We ran r2SCAN+SOC on a Pb-for-Ta substitution in MoTaN in No. 129 (1/8 substitution) and found that its substitution energy E_sub is 6.25 eV.

We ran LDA+U on a neutral Ba vacancy in NbCrBa2O6 in No. 225 (40 atoms/cell) (remark: not the ground state) and found that its total spin magnetic moment of the cell is 10 μ_B and its max. atomic spin moment m_s is 2.513 μ_B.

We ran r2SCAN+D3(BJ) on the (110) surface of AgZr2Sc2 in No. 139 (6.7 Å thick layer) and found that its workfunction is 3.32 eV.

When AuAgCs10O4Te2 in No. 139 is calculated with DFT-PBEsol, the atomic volume is 37.7 Å³/atom.

We ran MS-B86bl on CrB-type PtNd and found that its average DOS within approximately ±0.2 eV of the Fermi level is 0.834 states/eV per atom, its average electron speed at the Fermi level is 4.026 10⁵ m/s, its spin polarization P close to the Fermi level is 31.54 % and its max. atomic spin moment m_s is 2.809 μ_B. In the lab, it shows an ordered moment of 2.34 μB (for Nd, give or take 0.2, at 4.2 K, by neutron diffraction, on a polycrystal).

When Ru3Zr2HfGe2Si in No. 38 is calculated with DFT-PBEsol (remark: doubtful: the cell and its end members may not have kept one structure), the E_mix (ref. Hf3Ru3Ge2Si and Zr3Ru3Ge2Si, both P-62m) is 0.037 meV atom⁻¹.

We ran DFT-r2SCAN on Al2FeLaO6 in No. 146 (remark: not the ground state) and found that its max. atomic spin moment m_s is 4.028 μ_B.

When the (100) surface of ZnNi4O5 in No. 12 (12.8 Å thick layer) is calculated with DFT-HSE06 (remark: not the ground state; doubtful), the CBM depth below vacuum is 5.22 eV.

When MgY2 in P4/mmm is calculated with DFT-r2SCAN, the average DOS within approximately ±0.4 eV of the Fermi level is 1.226 states/eV per atom.

We ran DFT-HSE06 on Ti2GeN in No. 194 and found that its average DOS within approximately ±0.4 eV of the Fermi level is 0.392 states/eV per atom, its polycrystalline shear modulus in the Voigt-Reuss-Hill approximation is 97.67 GPa, its Young's modulus E in the Hill approximation is 249.6 GPa, its elastic tensor component C11 is 281.8 GPa, its elastic tensor component C12 is 129.7 GPa and its elastic tensor component C13 is 133.1 GPa.

We ran HISS on a 2D sheet of VSe2 in No. 160 (1L) and found that its ionisation energy is 6.66 eV.

We ran r2SCAN+rVV10 on CoZr2Sc in No. 62 and found that its calculated energy band gap is 0.00 eV.

We ran r2SCAN+D3(BJ) on the (110) surface of In2PSb in I-42d (6.6 Å film) and found that its CBM depth below vacuum is 4.45 eV.

When Sc4TeS3Se in No. 2 is calculated with DFT-r2SCAN, the mean bond length at the S site for 4-fold coordination is 2.600 angstrom.

When Ni4Co in No. 166 is calculated with SevenNet-0 (machine-learned potential), the lowest zone-center optical phonon frequency (negative if imaginary) is 79.36 cm⁻¹.

We ran DFT-HSE06 on As substituting for Cu in MgCu2SiS4 in Pmn21 (1 in 8) and found that its lattice constant a is 7.495 angstrom, its lattice constant b is 6.583 angstrom, its unit-cell edge length c is 6.329 angstrom, its average distance from the dopant site to its 4 nearest neighbors is 2.560 angstrom and its relative variation of the volume per atom is 2.861 %.